Computed values

Crystal, Space group, System, experiment, Theory, Calculated band gap [eV]
Ta2N3, "P-3m1, no. 164", in the unit cell of V2N3, -, r2SCAN meta-GGA, 0.0
K5PS4Cl2, "Amm2, no. 38", in the unit cell of Ag5PS4Cl2, -, TPSS, 2.2
Ba2BiTaO6, R-3, -, "Ba2BiTaO6 (R-3): band gap = 3.2 eV (film, 40 nm, optical absorption)", HSE06@PBE, 3.8
Al2Co, "P-3m1, no. 164", NM calculation, -, DFT (PBEsol), 0.0
InGa3Te4, P3m1, on the lattice of InGa3Se4, -, PBE+D3(BJ), 0.0
HfSnS2Se2, P3m1, -, -, LDA (VWN), 0.4
AlGaO3, "R32, no. 155", -, "AlGaO3 (alloy, R-3c): band gap = 6.45 eV (film, XPS energy-loss onset)", DFT-LDA, 4.0
SbI3, "P-31m, no. 162", -, SbI3 (R-3): band gap = 2.3 eV, HSE06 hybrid DFT, 2.2
Sn2Hf2S7Se, "Cm, no. 8", -, -, HSE06@PBE, 0.9
SnCsI2Br, "P4/mmm, no. 123", +2.4% (001) biaxial strain, unstrained SnCsI2Br (phase not stated): optical gap = 1.37 eV (Tauc plot), DFT-LDA, 0.0
tetragonal GeO2, -, -0.8% [100] uniaxial strain, "unstrained GeO2 (rutile, P42/mnm): band gap = 4.68 eV", HSE06@PBE, 3.0
TaBiPb2O6, "Pmm2, no. 25", -, -, PW91, 1.4
sphalerite-type CdTe, -, -, band gap = 1.45 eV (cubic), HSE06@PBE, 1.5
Ti4SSe7, -, "isolated sheet, in the unit cell of Sn4SSe7", -, HSE06 hybrid DFT, 1.2
layered LiTiO2, R-3m, -, -, rev-vdW-DF2, 0.0
SnHfO4, "P21/m, no. 11", -, -, HSE06@PBE, 4.0
SnSi5C6, "Pm, no. 6", "+1.5% biaxial strain in (001), no Poisson relaxation", -, PBE0@PBE, 2.5
Al3AsSb2, P3m1, +1.5% shear strain between [0001] and [1-100], -, HSE06@PBE, 1.0
GaInScN3, "P3m1, no. 156", -0.8% (10-10) biaxial strain, -, WC, 1.6
NbTaO5, "Pmc21, no. 26", "+1.5% strain along [010], no Poisson relaxation", -, HSE06@PBE, 4.6
GeSi3, P3m1, on the lattice of SnSi3, -, DFT (PBEsol), 0.2
Na2Cs, "P63/mmc, no. 194", -, -, DFT (PBE), 0.0
Li4BN2Cl, "P4/mmm, no. 123", -, -, DFT (PBE), 2.4
YInAlN3, Amm2, -, -, HSE06 hybrid DFT, 1.1